First-principles data

With DFT (r2SCAN), we obtain for PdNb2Ta2 (space group Fmmm) a magnetic moment per atom of 0.00 Bohr magnetons per atom. Calculations on the (100) surface of Pd2YGe (space group Pnma) with DFT (r2SCAN) yield a WF of 2.93 eV. Calculations on Co3In2O8 (space group C2/m) (double counting: following, kelvin: 600) with r2SCAN+DMFT at 600 K, paramagnetic yield a DMFT bandgap E_g in the PM phase of 0.0 eV, a max. long-lived local moment m_z (DMFT, PM phase) of 0.41 Bohr magnetons and a maximum DMFT instantaneous local moment √⟨m_z²⟩ of 1.23 Bohr magnetons. Calculations on Ca2P2S6 (space group P21/c) (pH: 7) with a Pourbaix diagram (r2SCAN, with tabulated energies of ions and oxides) yield an aqueous decomposition free energy ΔG_pbx at 0 V and pH 7 of 0.70 eV per atom, a mole fraction of constituent elements other than O and H leached or evolved as gas at 0 V, pH 7 of 100 % and a Pilling–Bedworth ratio for the O-containing solids formed at pH 7 and 0 V of 0.0. Calculations on NiFe2B (space group I-4) with DFT (r2SCAN) yield a D_calc of 7.79 g/cm3, an energy above the convex hull of competing phases of 60 meV per atom, a cohesive energy E_c of 5.19 eV per atom and a DOS(E_F) of 0.60 per eV per atom. With DFT (r2SCAN), we obtain for Ba2YFeO5 (space group P21/c) a calculated band-gap energy of 2.47 eV. With hybrid DFT (HSE06), we obtain for magnesium antimonate (space group P-31m) a calculated lowest direct bandgap of 4.33 eV. Experiment gives MgSb2O6 (P42/mnm) an optical gap of 4.3 eV (powder, optical). With DFT (r2SCAN), we obtain for Li at an interstitial site in molybdenum dinitride (space group P-6m2) (remark: may include the filling of a band) a binding energy of an extra lithium atom to the host lattice of -1.26 eV and an intercalation voltage for one added Li atom of -1.26 V.